Calculations on titanium tin platinum selenide (TiSnPtSe6) (No. 149) with HSE06 yield a theoretical smallest direct gap of 1.144 eV.
Calculations on ordered CdS0.25Te0.75 (No. 215) with r²SCAN yield a mean electron effective mass of 0.10 electron masses.
With r²SCAN, we obtain for CsCd4Bi3 intermetallic (No. 123) (uniaxial strain ∥ [110]: +1.2%) a density of states within about 0.2 eV of the Fermi level of 0.110 states/eV per atom, an energy relative to the unstrained cell of 0.270 meV/atom and a uniaxial stress, positive in tension of 0.249 GPa.
With SevenNet-l3i5 (machine-learned potential), we obtain for Fe2MnPt intermetallic (No. 225) a formation energy of -0.13 eV per atom.
With PBEsol, we obtain for gamma-TeO2 (+6.75% shear, axes [010] and [100]) a theoretical band gap of 2.78 eV. Experiment gives unstrained TeO2 (P41212) a band gap of 3.58 eV (powder, 295 K, diffuse reflectance).
With AM05, we obtain for Ca8Te3SeH8 (C2/m) (remark: doubtful: it includes the strain energy of another functional's geometry) a formation energy of -0.99 eV per atom.
With PET-OMAD-S (machine-learned potential), we obtain for CdLaCuAsP (Cm) a formation energy of -0.69 eV per atom.
With PBEsol, we obtain for LuVNO (No. 123) (ε_biax = +3% in the (001) plane) a volume of 11.9 Å³ per atom.